Computed values

InGaV2O8 [C2/m] / HSE06 / calculated band gap: 4.76 eV
hexagonal C2GeMgMo4 [P-6m2, no. 187] / r2SCAN / calculated band gap: 0.00 eV
trigonal Al3PSb2 [P3m1, no. 156], uniaxial strain ∥ [0001]: -1.6% / HSE06 / calculated smallest direct gap: 0.925 eV
stannite-type Cu2GeHgTe4, lattice fixed to that of Cu2HgSnTe4 / r2SCAN (remark: without LO-TO splitting) / highest zone-center phonon frequency: 205 cm-1
hexagonal tungsten monocarbide, +3% equibiaxial strain in (11-20), other strain components zero / r2SCAN (remark: without LO-TO splitting) / highest zone-center phonon frequency: 568 cm-1
rhombohedral silver sodium tin fluoride AgNaSn2F6 [R3, no. 146] / r2SCAN / formation energy: -2.29 eV/atom
rhombohedral germanium(II) telluride / PBEsol / lowest optical phonon at the zone centre (negative if imaginary): 75.66 cm⁻¹ / mean lattice thermal conductivity at 300 K: 4.087 W/(m K) / lattice thermal conductivity across the c axis at 300 K: 4.386 W/(m K) / lattice thermal conductivity along the c axis at 300 K: 3.490 W/(m K) / mean lattice thermal conductivity at 300 K with a single isotope of each element: 4.180 W/(m K); vs experiment: thermal conductivity 8 W/(m K) (300 K), thermal conductivity 1.75 W/(m K) (polycrystal, 295 K, less the electrons' part, laser flash)
SnGeSi6 [P-42m], -2.4% biaxial strain in the (001) plane / r2SCAN / lattice constant a: 5.470 Å / lattice constant c: 5.711 Å / density: 3.497 g/cm³ / mean distance to the nearest neighbour: 2.381 Å / shortest distance from Ge to its first shell of neighbours: 2.399 Å / longest distance from Ge to its first shell of neighbours: 2.399 Å